{"formula": "Co2RhRu", "sg": "P3m1, #156", "case": "+0.75% biaxial strain in the (0001) plane", "xc": "rSCAN", "density of states N(E) averaged over approximately EF ± 0.2 eV [states/eV per atom]": 1.016, "mean Fermi velocity ⟨vF⟩ [10⁵ m/s]": 3.538, "electron spin polarization in an energy window around EF [%]": -18.80, "max. atomic spin moment ms [μ_B]": 1.934}
{"formula": "Cr3B4", "sg": "Immm", "case": "+1.5% biaxial strain in the (100) plane", "xc": "DFT-PBEsol", "density of states N(E) averaged over approximately EF ± 0.2 eV [states/eV per atom]": 0.651, "total energy per atom referenced to zero strain [meV/atom]": 6.728, "average of the two in-plane principal stresses (tension taken as positive) [GPa]": 9.796}
{"formula": "Ta2HfC3", "sg": "I4/mmm, #139", "case": "+1.6% uniaxial strain along [100]", "xc": "DFT-r2SCAN", "density of states N(E) averaged over approximately EF ± 0.2 eV [states/eV per atom]": 0.274}
{"formula": "MoZr3C4", "sg": "C2/m, #12", "case": "+4.5% uniaxial strain along [001]", "xc": "DFT-PBEsol", "density of states N(E) averaged over approximately EF ± 0.2 eV [states/eV per atom]": 0.365, "total energy per atom referenced to zero strain [meV/atom]": 29.89, "uniaxial stress (+ tensile, − compressive) [GPa]": 17.59}
{"formula": "SbVAs2F2", "sg": "P-6m2, #187", "xc": "rev-vdW-DF2", "density of states N(E) averaged over approximately EF ± 0.2 eV [states/eV per atom]": 0.544}
{"formula": "Co2Fe3V3", "sg": "P-4m2, #115", "xc": "DFT-PBEsol", "density of states N(E) averaged over approximately EF ± 0.2 eV [states/eV per atom]": 0.837, "electron spin polarization in an energy window around EF [%]": 10.69, "max. atomic spin moment ms [μ_B]": 2.271}
{"formula": "CuHgBa2O4", "sg": "P4/mmm, #123", "case": "+1.6% biaxial strain in the (100) plane", "xc": "optB88-vdW", "density of states N(E) averaged over approximately EF ± 0.2 eV [states/eV per atom]": 0.089}
{"formula": "ordered Zr0.5Ti0.5Si", "sg": "Pmn2_1, #31", "xc": "DFT-PBE", "density of states N(E) averaged over approximately EF ± 0.2 eV [states/eV per atom]": 0.302}
{"formula": "SrRuO3", "sg": "Pm-3m", "case": "on the lattice of SrHfO3", "xc": "DFT-r2SCAN", "density of states N(E) averaged over approximately EF ± 0.2 eV [states/eV per atom]": 0.286, "electron spin polarization in an energy window around EF [%]": -41.72, "max. atomic spin moment ms [μ_B]": 1.789, "observed": "unstrained SrRuO3 (Pnma): ordered moment 1.4 μB (for Ru, neutron powder diffraction)"}
{"formula": "CoPtSi4", "sg": "P4/mmm", "xc": "DFT (LDA)", "density of states N(E) averaged over approximately EF ± 0.2 eV [states/eV per atom]": 0.218}
{"formula": "MoReS4", "sg": "P-6m2", "xc": "DFT-PBE", "density of states N(E) averaged over approximately EF ± 0.2 eV [states/eV per atom]": 0.502, "electron spin polarization in an energy window around EF [%]": 31.65, "max. atomic spin moment ms [μ_B]": 0.539}
{"formula": "CuNiTi2", "sg": "P2_1/m, #11", "xc": "DFT (LDA)", "density of states N(E) averaged over approximately EF ± 0.2 eV [states/eV per atom]": 0.671}
{"formula": "4H-elemental silver", "case": "+0.75% uniaxial strain along [1-100]", "xc": "DFT-r2SCAN", "density of states N(E) averaged over approximately EF ± 0.2 eV [states/eV per atom]": 0.259, "mean Fermi velocity ⟨vF⟩ [10⁵ m/s]": 14.27}
{"formula": "PdPt3Ge2Si2", "sg": "Pm, #6", "case": "+0.75% biaxial strain in the (010) plane", "xc": "DFT-r2SCAN", "density of states N(E) averaged over approximately EF ± 0.2 eV [states/eV per atom]": 0.252, "total energy per atom referenced to zero strain [meV/atom]": 1.227, "average of the two in-plane principal stresses (tension taken as positive) [GPa]": 1.684}
{"formula": "SbVSe4", "sg": "P3m1, #156", "xc": "revPBE", "density of states N(E) averaged over approximately EF ± 0.2 eV [states/eV per atom]": 0.576, "electron spin polarization in an energy window around EF [%]": 41.34, "max. atomic spin moment ms [μ_B]": 1.256}
{"formula": "Ni5PtSi3", "sg": "Amm2, #38", "case": "-1.2% biaxial strain in the (001) plane", "xc": "DFT-PBEsol", "density of states N(E) averaged over approximately EF ± 0.2 eV [states/eV per atom]": 0.274, "total energy per atom referenced to zero strain [meV/atom]": 2.446, "average of the two in-plane principal stresses (tension taken as positive) [GPa]": -2.733}